DFT results

1. Hf4N in Cmce, at 7.5 GPa: DFT-r2SCAN cell volume per atom 17.5 Å³/atom
2. YMnTiSn2 in I-4m2: MACE-MPA-0 (machine-learned potential) cell volume per atom 22.0 Å³/atom
3. intermetallic Ti3Nb2V2 in C2/m: DFT-r2SCAN ⟨dNN⟩ (V site, 14-fold coordination) 2.916 Å
4. intermetallic MgPtGa in P-6m2: revTPSS (remark: doubtful: the cell isn't fully relaxed) power reflection coefficient at 589 nm 55.87 %, RI at 589 nm 3.535, absorption index k at 589 nm 3.388, RI at 193 nm 1.369, absorption index k at 193 nm 1.976
5. BaTi2SnO6 in P4/mmm: rMS-RPBEl (remark: doubtful) electron band mass 0.66 m_e
6. BiSbOSe2 in Cmc21: DFT-HSE06 calculated min. direct gap 1.271 eV
7. Ca1 Co1 Mo1 O6 Sr1 in I-4: DFT-HSE06 total magnetic moment per atom 0.30 μB per atom
8. AlB2-type chromium diboride in P6/mmm: DFT-r2SCAN mass per unit volume 5.199 g/cc, mean distance to the closest neighbouring atom 1.915 Å, lattice parameter a 2.981 Å, unit cell dimension c 3.056 Å, ⟨dNN⟩ (Cr site, 12-fold coordination) 2.301 Å [expt.: density = 5.2 g/cm³ (theoretical density), a = 2.969 Å (hexagonal)]
9. La3Ru2Ge3 (lanthanum ruthenium germanide) in C2/m, +2% isotropic strain within the (010) plane: PET-OMAD-S (machine-learned potential) cell volume per atom 23.2 Å³/atom
10. intermetallic NbMnRuGa in F-43m, -4.5% (001) biaxial strain, out-of-plane dimension fixed: r2SCAN+rVV10 total magnetic moment per atom 0.24 μB per atom
11. Ba4AgAuO6 in Cmcm, at 20 GPa: PET-MAD-S 1.6 (machine-learned potential) cell volume per atom 15.2 Å³/atom
12. intermetallic Au2In in P6_3/mmc: sX-LDA calculated band-gap energy 0.00 eV
13. wurtzite cadmium monoxide in P6_3mc: AM05 cell volume per atom 16.4 Å³/atom [expt.: CdO (Fm-3m): volume = 12.94 Å³/atom (diffraction)]
14. Al3 Ga5 Se7 Te1 in P3m1, -0.75% isotropic strain within the (0001) plane: PET-OMat-S+D3(BJ) (machine-learned potential) strain-induced change in total energy 0.935 meV/atom, mean biaxial stress (tension positive) -0.813 GPa
15. Bi1 C2 Zn1 Zr4 in P-6m2: LAK ΔHf -0.59 eV atom⁻¹
16. Al3 As3 In3 P2 Sb1 in Pmm2: DFT-r2SCAN ΔHf -0.45 eV atom⁻¹